Within PBE, PdNiSi$_2$ in Pmn2$_1$ is found to have a DOS near E$_F$ (about ±0.2 eV) of 0.293 states/eV per atom. LuNi$_2$ Laves phase in Fd$\bar{3}$m (+0.8% uniaxial strain along [001]) was studied in PET-OMAD-S (machine-learned potential), where its mean atomic volume equals 14.2 Å^3/atom. Experimentally, unstrained LuNi2 (Fd-3m) has a volume of 14.69 Å³/atom (diffraction). Within SevenNet-0 (machine-learned potential), SnGeSiO$_6$ in P2 (remark: without LO-TO splitting) is found to have a maximum zone-center phonon frequency (no LO-TO splitting) of 1063 cm^-1. tungsten triselenide in P4/ncc (-1.5% biaxial strain in the (001) plane, other dimensions held) was studied in HSE06@PBE, where its theoretical band gap E$_g$ equals 0.74 eV. Within r²SCAN, cesium hexafluorostannate in Fm$\bar{3}$m is found to have an electron band mass of 0.69 m_e. Within SevenNet-l3i5 (machine-learned potential), VFePd3Ni3 in P-4m2 is found to have a stiffness matrix element C44 of 79.07 GPa, a polycrystalline Poisson's ratio ν (Hill average) of 0.329, a longitudinal acoustic velocity (polycrystalline average) of 4.978 km/s, a S-wave velocity of the polycrystalline material of 2.511 km/s and a Debye characteristic temperature from elastic data of 357.7 K. Within PBEsol, Ta3Mo3N4 in P4mm (+2.25% shear strain between [001] and [110]) is found to have an avg. NN distance r$_{NN}$ of 2.154 angstrom, a minimum first-shell distance around Mo of 2.118 angstrom and a longest center-to-vertex distance in the Mo coordination polyhedron of 2.225 angstrom. Within PBE, Ga$_3$AlO$_6$ in R3 (-3% biaxial strain in the (0001) plane) is found to have a reciprocal of the direction-averaged inverse hole effective mass of 1.326 m_e, a strain energy of 27.18 meV atom⁻¹ and a mean biaxial stress (tension positive) of -15.11 GPa. WMo$_3$N$_4$ in P$\bar{3}$m1 was studied in PET-OMat-S (machine-learned potential) (remark: without LO-TO splitting), where its maximum zone-center phonon frequency (no LO-TO splitting) equals 621 cm^-1. Sr2RbAsBr2 in P-6m2, #187 was studied in HSE03, where its theoretical minimum direct band gap equals 1.016 eV. NiBi$_2$HfO$_6$ in R3 was studied in PBEsol0, where its theoretical band gap E$_g$ equals 4.90 eV. Within PBE, Cs2KSbI6 in Fm-3m is found to have an electron band mass of 0.40 m_e.